First-principles data

Within rev-vdW-DF2, marcasite-type RuSb2 ((001) biaxial strain, ε = +2%) (remark: without LO-TO splitting) is found to have a top optical phonon of 213 cm-1.

Within PBEsol, calcite-type VBO3 (remark: without LO-TO splitting) is found to have a top optical phonon of 1181 cm-1.

Within RPBE, alpha-NiS in P6_3/mmc, #194 ((0001) biaxial strain, ε = +2%) (remark: without LO-TO splitting) is found to have a top optical phonon of 279 cm-1. Experiment gives unstrained NiS (R3m) a highest zone-centre phonon of 370 cm⁻¹ (Raman).

Within MACE-MPA-0 (machine-learned potential), orthorhombic VFe2Sn in Ama2, #40 (remark: without LO-TO splitting) is found to have a top optical phonon of 226 cm-1.

Within PET-OMat-S (machine-learned potential), monoclinic Co2GeWO7 in Cm, #8 (remark: without LO-TO splitting) is found to have a top optical phonon of 935 cm-1.

Within PBEsol, trigonal GaAlAsSb in P3m1, #156 (sheared by +1.8% between the [1-100] and [0001] axes) (remark: without LO-TO splitting) is found to have a top optical phonon of 355 cm-1.

Within PBEsol, rutile TiO2 in P4_2/mnm, #136 (+2% strain applied along the [100] axis) (remark: without LO-TO splitting) is found to have a top optical phonon of 787 cm-1. Measurements on unstrained TiO2 (rutile, P42/mnm) find a highest zone-centre phonon of 826 cm⁻¹ (single crystal, B2g mode).

Within PBE, InAg3O2 in Pmma (remark: without LO-TO splitting) is found to have a top optical phonon of 507 cm-1.